Zr6Rh5Au [Immm]
functional: r²SCAN
mean atomic volume: 18.1 Å³/atom

rhombohedral Ho2SiI2 [R-3m]
functional: r²SCAN+rVV10
mean atomic volume: 31.6 Å³/atom

monoclinic niobium molybdenum silicide Nb5Mo5Si6 [Cm]
functional: r²SCAN
mean atomic volume: 15.1 Å³/atom

monoclinic barium lanthanum beryllium oxide BaLa2BeO5 [P21/c]
functional: r²SCAN
mean atomic volume: 14.1 Å³/atom
experiment: volume 14.01 Å³/atom (diffraction)

tetragonal rubidium copper zinc fluoride Rb4CuZn3F12 [I4/mmm]
functional: r²SCAN+U
mean atomic volume: 13.9 Å³/atom

monoclinic potassium gold sulfide K3AuS13 [P2/c]
functional: r²SCAN+rVV10
mean atomic volume: 25.2 Å³/atom

tetragonal lanthanum cerium aluminum oxide LaCeAl2O6 [P4/mmm]
functional: r²SCAN+U
mean atomic volume: 10.8 Å³/atom

orthorhombic aluminum vanadium oxide Al2VO5 [Cmcm]
functional: r²SCAN+U
mean atomic volume: 10.0 Å³/atom

ScZnSn2 [P4/mmm]
functional: r²SCAN
mean atomic volume: 21.2 Å³/atom

MgAl2Ge2 [P-3m1]
functional: r²SCAN
mean atomic volume: 19.7 Å³/atom

monoclinic SrAgP2O7 [P21/c]
functional: r²SCAN
mean atomic volume: 13.3 Å³/atom

Rb4MgCl6 [R-3c]
functional: r²SCAN+rVV10
mean atomic volume: 30.2 Å³/atom

tetragonal barium silver copper fluoride BaAg2CuF8 [I-4]
functional: r²SCAN
mean atomic volume: 13.9 Å³/atom

cubic Mn3SeS3 [I-43m]
functional: r²SCAN
mean atomic volume: 18.9 Å³/atom

RbAuUSe3 [Cmcm]
functional: r²SCAN+rVV10
mean atomic volume: 28.0 Å³/atom

Li2Rh2US6 [C2/m]
functional: r²SCAN
mean atomic volume: 18.4 Å³/atom